In3Al3P4As2 in P3m1, +2% biaxial strain in the (0001) plane; MS0; theoretical smallest direct gap: 1.398 eV
SeOCl2 in P21/m; rev-vdW-DF2; theoretical smallest direct gap: 2.923 eV
TiCuNS in R-3m, at 16 gigapascals; hybrid DFT (HSE06); theoretical smallest direct gap: 1.567 eV
ReRb$_{3}$O$_{4}$ in Imm2, uniaxial strain ε = +2.4% along [001]; r2SCAN0; theoretical smallest direct gap: 4.186 eV; median energy of the optical transitions: 10.02 eV
NbSCl$_{2}$ in C2; HSE06+D3; theoretical smallest direct gap: 1.829 eV
InCuSi$_{2}$O$_{6}$ in R3, ε$_{biax}$ = +1% in the (0001) plane; PBEsol+D3; theoretical smallest direct gap: 0.561 eV
C$_{4}$H$_{3}$RuO$_{4}$P in Cc; HSE06+D3; theoretical smallest direct gap: 4.366 eV
2H-tungsten diselenide, +2.25% shear, axes [11-20] and [1-100]; r2SCAN+rVV10; theoretical smallest direct gap: 1.596 eV [measured: WSe2 (P63/mmc): smallest direct gap = 1.69 eV (as the energy of the A exciton, extrapolated to 0 K, by reflectance contrast spectroscopy, on a flake 20 nm thick)]
chalcopyrite-type zinc tin phosphide, ε$_{biax}$ = +2% in the (001) plane; DFT (PBEsol); theoretical smallest direct gap: 0.610 eV [measured: unstrained ZnSnP2 (I-42d): band gap = 1.66 eV (298 K, direct)]
Cs2NaGaBr6 in Fm-3m, on the lattice of Cs2NaInBr6; hybrid DFT (HSE06); theoretical smallest direct gap: 2.692 eV
AsNS$_{2}$F$_{6}$ in C2/m, at 4 gigapascals; N12-SX; theoretical smallest direct gap: 3.172 eV
C7H7IN2Se in P-1, at 2 GPa; r2SCAN+rVV10+SOC; theoretical smallest direct gap: 2.968 eV
Hf$_{2}$SiGeO$_{8}$ in Cmmm; hybrid DFT (HSE06); theoretical smallest direct gap: 3.355 eV; hole mass (harmonic mean over directions): 1.629 m_e
Pt$_{2}$Hf$_{2}$S$_{3}$Se$_{5}$ in P3m1, at 2 gigapascals; HLE17; theoretical smallest direct gap: 0.851 eV
iridium(III) iodide in C2/m; hybrid DFT (HSE06); theoretical smallest direct gap: 2.250 eV
Fe4Si3Ge3 in C222, -1.5% uniaxial strain along [001]; DFT (r2SCAN); theoretical smallest direct gap: 0.227 eV